Calculated properties

BaLuB$_{2}$O$_{6}$ (space group R$\bar{3}$, rhombohedral) by GGA-PBEsol => mean atomic volume 14 A^3/atom
B2 ScRu (space group Pm-3m) by AM05 => mean atomic volume 16 A^3/atom; vs experimental value: volume = 16.43 Å³/atom (diffraction)
YPtAuAg (space group I$\bar{4}$m2, tetragonal) by GGA-PBEsol => mean atomic volume 18 A^3/atom
Ca$_{3}$SbBr$_{2}$Cl (space group P4/mmm, tetragonal) by r²SCAN => mean atomic volume 32 A^3/atom
Mg$_{2}$ZnO$_{3}$ (space group I4/mmm, tetragonal), under 8 GPa pressure by PET-MAD-S 1.6 (machine-learned potential) => mean atomic volume 9 A^3/atom
In$_{2}$GaPAs$_{2}$ (space group I$\bar{4}$m2, tetragonal) by GGA-PBEsol => mean atomic volume 25 A^3/atom
ordered Mg$_{0.5}$Hg$_{0.5}$S (space group P3m1, trigonal), +1.5% uniaxial strain parallel to [1$\bar{1}$00] by r2SCAN+D3(BJ) => mean atomic volume 24 A^3/atom
TiTaRe$_{2}$ (space group Pmmm, orthorhombic) by r²SCAN => mean atomic volume 16 A^3/atom
tantala (Ta$_{2}$O$_{5}$) (space group Pmmn, orthorhombic), under 5 GPa pressure by BEEF-vdW => mean atomic volume 14 A^3/atom; vs experimental value: Ta2O5 (Pmmm) at ambient pressure: volume = 12.73 Å³/atom (diffraction)
TiPt$_{3}$ (space group I4/mmm, tetragonal) by r2SCAN+D3(BJ) => mean atomic volume 15 A^3/atom; vs experimental value: TiPt3 (P-3m1): volume = 14.61 Å³/atom (diffraction)
CuAu$_{2}$AsTe$_{4}$ (space group I$\bar{4}$2m, tetragonal) by TM => mean atomic volume 29 A^3/atom
TaAuCo (space group P6$_{3}$/mmc, hexagonal) by HSE => mean atomic volume 15 A^3/atom
BaPdInSn2 (space group I4mm) by rev-vdW-DF2 => mean atomic volume 27 A^3/atom
Heusler HfRu2Sn (space group Fm-3m) by r²SCAN => mean atomic volume 16 A^3/atom
Ni5Al3 (space group Cmmm), +2% biaxial strain in the (100) plane by OFR2 => mean atomic volume 11 A^3/atom
Nb$_{3}$CN$_{2}$ (space group Amm2, orthorhombic) by HSE => mean atomic volume 12 A^3/atom
Ba$_{3}$Al$_{2}$WO$_{9}$ (space group P$\bar{3}$m1, trigonal) by r²SCAN => mean atomic volume 12 A^3/atom
Zn$_{9}$Al$_{2}$Ga (space group P$\bar{1}$, triclinic) by PET-OMat-S (machine-learned potential) => mean atomic volume 16 A^3/atom
Hf$_{2}$ZrGeO$_{8}$ (space group I$\bar{4}$2m, tetragonal) by PET-OMat-S (machine-learned potential) => mean atomic volume 11 A^3/atom
ordered Ta$_{0.5}$Nb$_{0.5}$CoSi (space group P$\bar{4}$m2, tetragonal) by MACE-MPA-0 (machine-learned potential) => mean atomic volume 15 A^3/atom
Cr5Te (space group Cmmm), at 8 GPa by HSE => mean atomic volume 12 A^3/atom
Nd3PbN (space group Pm-3m) by MACE-MPA-0 (machine-learned potential) => mean atomic volume 25 A^3/atom
CuAgHgSnS$_{4}$ (space group I$\bar{4}$, tetragonal) by PET-MAD-S 1.6 (machine-learned potential) => mean atomic volume 23 A^3/atom
Nb$_{2}$Mn$_{3}$Sn (space group R$\bar{3}$m, rhombohedral) by MACE-MPA-0 (machine-learned potential) => mean atomic volume 15 A^3/atom
ordered TiSe$_{0.5}$S$_{0.5}$ (space group Imma, orthorhombic) by HSE (remark: doubtful: it relaxed to a cell whose proportions differ from the given one's by over 8%) => mean atomic volume 19 A^3/atom
Au$_{2}$Cu$_{3}$ (space group R$\bar{3}$m, rhombohedral) by optB88-vdW => mean atomic volume 15 A^3/atom
NbMo$_{4}$ (space group R$\bar{3}$m, rhombohedral) by r²SCAN => mean atomic volume 16 A^3/atom
Mo$_{2}$InC (space group P$\bar{6}$m2, hexagonal) by BLYP => mean atomic volume 15 A^3/atom
Zr3ScCd4 (space group I4mm) by GGA-PBEsol => mean atomic volume 21 A^3/atom
Ca$_{6}$GeO$_{8}$ (space group Fm$\bar{3}$m, cubic) by r²SCAN => mean atomic volume 14 A^3/atom
LiO$_{8}$ (space group C2, monoclinic), biaxially strained by -2.4% in the (001) plane by GGA-PBEsol => mean atomic volume 10 A^3/atom
ScAl$_{2}$B$_{6}$ (space group P6/mmm, hexagonal) by rSCAN => mean atomic volume 9 A^3/atom